Simulation summary

| Formula | Space group | Case | Functional | Remark | Result | experiment |
|---|---|---|---|---|---|---|
| Mo2Se3Te | P3m1 | - | HSE06@PBE | - | calculated band gap 1.00 eV | Mo2Se3Te (alloy, P63/mmc): optical gap 1.42 eV (1 layer, photoluminescence peak) |
| layered perovskite TiSr<sub>2</sub>O<sub>4</sub> | - | (110)-plane biaxial strain: +1% | rigid-ion Morse (force field) | - | energy relative to the unstrained cell 2.192 meV/atom; mean in-plane stress, positive in tension 2.488 GPa | - |
| In<sub>2</sub>BSb<sub>3</sub> | Imm2, orthorhombic | uniaxial strain ε = +2.4% along [001] | r2SCAN meta-GGA | - | calculated band gap 0.00 eV | - |
| barium tin oxide (BaSn<sub>2</sub>O<sub>3</sub>) | P4/nmm, tetragonal | - | rev-vdW-DF2 | - | calculated band gap 0.00 eV | - |
| barium silver antimonide (Ba<sub>2</sub>AgSb) | Fm-3m, cubic | - | DFT-LDA | without LO-TO splitting | top optical phonon 101 cm⁻¹ | - |
| indium oxide (In<sub>3</sub>O<sub>4</sub>) | Fd-3m, cubic | - | DFT (PBE) | - | density 6.562 g/cm³; mean distance to the nearest neighbour 2.227 Å; lattice constant a 9.386 Å; mean distance from the In site to its first shell of neighbours 2.237 Å | - |
| LaPbAlNbO6 | P42/mmc | - | MACE-MPA-0 (machine-learned potential) | - | shear modulus (Hill average) 66.84 GPa; Young's modulus (Hill average) 179.4 GPa; highest zone-centre vibration of the computed cell 706.0 cm⁻¹; energy relative to the F-43m order 17.02 meV/atom; Poisson's ratio (Hill average) 0.342; longitudinal speed of sound in a polycrystal 6.113 km/s | - |
| MnNi<sub>2</sub>Co intermetallic | P3m1, trigonal | - | DFT (PBEsol) | - | net moment 0.45 μB per atom | - |
| cubic diamond (C) | - | under +3.6% shear between [110] and [001] | DFT (PBEsol) | - | energy relative to the unstrained cell 13.11 meV/atom; shear stress 20.75 GPa | - |
| beta-GaSe | P6<sub>3</sub>/mmc, hexagonal | - | PBE+D3(BJ) | - | volume 24.4 Å³ per atom | volume 24.24 Å³/atom (diffraction) |
| indium gallium aluminum nitride (In<sub>2</sub>Ga<sub>3</sub>Al<sub>3</sub>N<sub>8</sub>) | Cm, monoclinic | uniaxial strain ∥ [001]: +1.5%, transverse dimensions constant | DFT (PBE) | - | calculated smallest direct gap 1.197 eV | - |
| CoCu<sub>2</sub>SiS<sub>4</sub> | I-42m, tetragonal | +1.6% equibiaxial strain in (001), other strain components zero | optB88-vdW | - | density of states within about 0.4 eV of the Fermi level 0.383 states/eV per atom; largest spin moment on one atom 2.125 μB | - |
| Bi<sub>3</sub>Sb<sub>2</sub>Te<sub>5</sub> | R-3m, rhombohedral | uniaxial strain ε = -1% along [0001] | DFT (PBEsol) | - | density of states within about 0.2 eV of the Fermi level 0.552 states/eV per atom; energy relative to the unstrained cell 0.202 meV/atom; uniaxial stress, positive in tension -0.275 GPa | - |
| Al<sub>2</sub>ZnP<sub>2</sub>I<sub>2</sub> | C2, monoclinic | - | MACE-MPA-0 (machine-learned potential) | without LO-TO splitting | top optical phonon 437 cm⁻¹ | - |
| ordered PbBr<sub>0.5</sub>I<sub>1.5</sub> | P3m1, trigonal | - | BLYP+D3 | - | lowest optical phonon at the zone centre (negative if imaginary) 22.20 cm⁻¹ | - |
| FePI | Pmn2<sub>1</sub>, orthorhombic | - | DFT (PBEsol) | - | transverse speed of sound in a polycrystal 3.233 km/s; elastic Debye temperature 411.3 K | - |
| VHf<sub>3</sub>CN<sub>3</sub> | Amm2, orthorhombic | under +4.5% shear between [010] and [001] | DFT-LDA | - | density of states within about 0.2 eV of the Fermi level 0.428 states/eV per atom; spin polarisation near the Fermi level 2.85 %; largest spin moment on one atom 0.162 μB | - |
| yttrium scandium aluminum nitride (YScAlN<sub>3</sub>) | Pm, monoclinic | - | MACE-MPA-0 (machine-learned potential) | without LO-TO splitting | top optical phonon 635 cm⁻¹ | - |
| SrBi<sub>3</sub> intermetallic | Pm-3m, cubic | - | DFT (PBE) | doubtful | density of states within about 0.2 eV of the Fermi level 0.482 states/eV per atom; mean Fermi velocity 9.232 10⁵ m/s | - |
| ruthenium cobalt silicide (RuCo<sub>2</sub>Si<sub>6</sub>) | P-3m1, trigonal | +2% equibiaxial strain in (11-20), other strain components zero | optB88-vdW | - | density of states within about 0.2 eV of the Fermi level 0.383 states/eV per atom | - |
| Si<sub>2</sub>O<sub>3</sub>H<sub>2</sub> | R-3, rhombohedral | uniaxial strain ε = +2.4% along [0001] | rev-vdW-DF2 | - | energy relative to the unstrained cell 0.158 meV/atom; uniaxial stress, positive in tension 0.326 GPa | - |
| PtPdAu<sub>6</sub> intermetallic | P4/mmm, tetragonal | (001)-plane biaxial strain: +2.4% | EAM (force field) | - | energy relative to the unstrained cell 4.730 meV/atom; mean in-plane stress, positive in tension 1.767 GPa | - |
| calcium magnesium niobium phosphide (CaMgNb<sub>2</sub>P<sub>4</sub>) | P4/mmm, tetragonal | - | DFT (PBE) | - | shear modulus (Hill average) 60.69 GPa; Young's modulus (Hill average) 153.8 GPa; elastic constant C11 235.3 GPa; elastic constant C12 42.77 GPa; elastic constant C13 43.18 GPa; elastic constant C33 260.9 GPa | - |
| strontium ruthenium sulfide (Sr<sub>3</sub>Ru<sub>2</sub>S<sub>7</sub>) | C2/m, monoclinic | under an applied pressure of 1 GPa | DFT-LDA | - | density of states within about 0.4 eV of the Fermi level 0.519 states/eV per atom | - |
| Nb | - | - | DFT (PBE) | - | volume 18.1 Å³ per atom | volume 18.07 Å³/atom (diffraction) |
| NbWSe<sub>2</sub>Te<sub>2</sub> | P3m1, trigonal | - | r2SCAN meta-GGA | - | density of states within about 0.2 eV of the Fermi level 0.529 states/eV per atom | - |
| B2 MgSc | Pm-3m | +1% uniaxial strain along [110] | r2SCAN meta-GGA | - | density of states within about 0.2 eV of the Fermi level 1.074 states/eV per atom; mean Fermi velocity 3.557 10⁵ m/s; energy relative to the unstrained cell 0.506 meV/atom; uniaxial stress, positive in tension 0.749 GPa | - |
| W<sub>3</sub>S<sub>4</sub>Se<sub>2</sub> | - | two-dimensional structure | GFN1-xTB (tight binding) | - | mean electron mass 0.42 electron masses | - |
| Cu2CdSiO4 | P-3m1 | on the lattice of Cu2ZnSiO4 | DFT (PBE) | - | mean distance to the nearest neighbour 1.858 Å; mean distance from the Cd site to its 6 nearest neighbours 2.196 Å | - |
| Sr4Bi3 | I-43d | - | PET-OMAD-S (machine-learned potential) | - | volume 36.0 Å³ per atom | volume 36.81 Å³/atom (diffraction) |
| MoW<sub>3</sub>S<sub>5</sub>Se<sub>3</sub> | Pm, monoclinic | under an applied pressure of 4 GPa | GFN1-xTB (tight binding) | - | hole mass (harmonic mean over directions) 0.566 m_e | - |
| Zr<sub>2</sub>HfSiO<sub>8</sub> | Pmmm, orthorhombic | - | SevenNet-l3i5 (machine-learned potential) | - | bulk modulus 229 GPa | - |